crystal; space group; case; theory; remark; average volume per atom [A^3/atom]; measured
SnMnSr; #129; at a pressure of 1.5 GPa; PBEsol; -; 25.4; SnMnSr (P4/nmm) at ambient pressure: volume = 28.01 Å³/atom (diffraction)
Sr2CaGa2As4; C2/m; -2.4% biaxial strain in the (001) plane; MACE-MPA-0 (machine-learned potential); -; 24.9; -
ordered In₀.₅Sc₀.₅N; #156; -; r²SCAN; -; 14.1; -
Ag₄AuPdLa₂; #1; -; r²SCAN; -; 21.5; -
anti-B-sesquioxide-type magnesium nitride; -; -; HSE06; -; 11.4; -
Mg2GeSiO6; Cc; +2.4% uniaxial strain along [001]; MACE-MPA-0 (machine-learned potential); -; 11.2; -
SnMgSe₂; #12; -; LDA; -; 23.6; -
Sn₈Si₇C; #160; at a pressure of 2 GPa; GFN1-xTB (tight binding); -; 24.5; -
Al₃Au₄La; #123; -; PBEsol; -; 19.6; -
BaPdSn2; Cmcm; -; PET-MAD-S 1.6 (machine-learned potential); -; 27.8; -
PdZrSi; #62; biaxial ε_∥ = +3%, (001) plane; r2SCAN+D3(BJ); -; 16.8; -
AuGa₂InP₄; #111; -; PET-OMat-S (machine-learned potential); -; 22.3; -
HgCdZn5O7; R3m; -; PBEsol; -; 13.1; -
AgPd₂RhMg₄; #166; biaxial ε_∥ = +2%, (0001) plane; r²SCAN; -; 16.4; -
NOClF4; I4cm; at 0.5 GPa; HSE06+D3; -; 14.0; -
C₂₈H₁₆N₂; #15; at a pressure of 1.5 GPa; vdW-DF3-opt2; -; 9.0; C28H16N2 (C2/c) at ambient pressure: volume = 10.38 Å³/atom (190 K, diffraction)
SiC; P-4m2; +0.5% biaxial strain in the (001) plane; N12; -; 10.1; unstrained SiC (24-layer polytype, R3m): volume = 10.37 Å³/atom (diffraction)
C4H8N10O8; P-1; at 2 GPa; HSE06+D3(BJ); doubtful: the cell isn't fully relaxed; 8.9; C4H8N10O8 (P-1) at ambient pressure: volume = 9.79 Å³/atom (296 K, diffraction)
PdNaSb; #194; -; HSE06; -; 19.5; -
TiSn₂S₂Se₄; #164; -; r2SCAN+rVV10; -; 24.1; -
Cs2Sr2PAs; P4mm; -; PBEsol; -; 38.7; -
NdScSb; I4/mmm; -; SevenNet-l3i5 (machine-learned potential); -; 27.6; -
V2CO; P63/mmc; -; PBEsol; -; 9.0; -
Ag₅Cu; #65; biaxial ε_∥ = -3%, (001) plane; r²SCAN; -; 16.1; -
Sc4Ir2Mg; R-3m; -; N12; -; 19.2; -
phosphorus (P); #205; -; r2SCAN+D3(BJ); -; 35.0; P (Cmce): volume = 19.03 Å³/atom (293 K, diffraction)
TaVSi2As2; P4mm; +1.2% biaxial strain in the (110) plane; HSE06; -; 15.3; -
ordered NbSn₁.₅Ge₀.₅; #43; -1.2% axial strain in the [001] direction; r²SCAN; -; 21.3; -
S2As2O9; P21/c; at 1 GPa; r2SCAN+D3(BJ); -; 13.2; S2As2O9 (P21/c) at ambient pressure: volume = 14.13 Å³/atom (diffraction)
SnBe₂GePAs₃; #1; -; r²SCAN; -; 20.4; -
silver antimony sulfide (AgSbS₂); #62; -; r²SCAN; -; 23.8; AgSbS2 (C2/c): volume = 23.17 Å³/atom (diffraction)
Ga₂Sr₂Se₅; #46; -; r²SCAN; -; 27.4; -